Calculations on Bi2Ga4O9 in Pbam with r2SCAN+D3 yield a G (polycrystalline average) of 58.2 GPa, an isotropic modulus of elasticity E of 148 GPa, a ν (polycrystalline) of 0.269, an elastic constant C$_{11}$ of 145 GPa, an elastic constant C$_{12}$ of 80.7 GPa and an elastic constant C$_{13}$ of 63.0 GPa.

Calculations on FeI2 in P-3m1 with HSEsol (remark: in its own antiferromagnetic order) yield a magnetic moment of 0.00 μ_B/atom.

Calculations on NaSmP$_2$S$_6$ in P2$_1$/c with LAK yield a formation energy from the elements of -1.10 eV/atom.

With OFR2, we obtain for Ni2P in P-62m a magnetic moment of 0.00 μ_B/atom.

With revPBE, we obtain for cubic KNbO$_3$ an elastic constant C$_{33}$ of 357 GPa, an elastic constant C$_{44}$ of 92.1 GPa and an elastic constant C$_{66}$ of 92.1 GPa. As measured, it has a C44 of 90 GPa (cubic, high-temperature cubic phase).

Calculations on L12 ScAl$_3$ with DFT-r2SCAN yield a formation energy from the elements of -0.48 eV/atom. In experiments on it, the formation enthalpy is -174 kJ/mol, or -0.451 eV/atom (L12 ordered cubic, 300 K).

With revPBE, we obtain for monoclinic Na$_3$AlF$_6$ a formation energy from the elements of -3.02 eV/atom. Experimentally, it has a formation enthalpy of -3297 kJ/mol (cryolite, monoclinic, 298 K).

With optB86b-vdW, we obtain for K$_2$SO$_4$ in Pnma an a of 7.451 Å, a lattice parameter b of 5.727 Å and a unit-cell parameter c of 10.025 Å. When it is measured, a = 7.478, b = 5.77, c = 10.071 Å (296 K, diffraction, on the paper's own axes).

Calculations on spinel MnCr$_2$S$_4$ with AM05 yield an average volume per atom of 17.2 Å^3/atom. As measured, it has a volume of 18.45 Å³/atom (diffraction).

Calculations on Heusler Rh$_2$MnGe in Fm$\bar{3}$m with B3LYP yield an a of 6.130 Å. Experiment gives it a = 6.04 Å (L2_1 Heusler, X-ray powder diffraction).

Calculations on rock-salt VN in Fm$\bar{3}$m with DFT-r2SCAN yield an a of 4.161 Å. Experiment gives VN (Fm-3m) a = 4.121 Å (NaCl type).

With BEEF-vdW, we obtain for RbY(TeO$_3$)$_2$ in Pnma an a of 14.149 Å, a lattice parameter b of 6.125 Å and a unit-cell parameter c of 9.146 Å. In experiments on RbY(TeO3)2 (Pnma), a = 13.728, b = 6.041, c = 8.632 Å (298 K, diffraction, on the paper's own axes).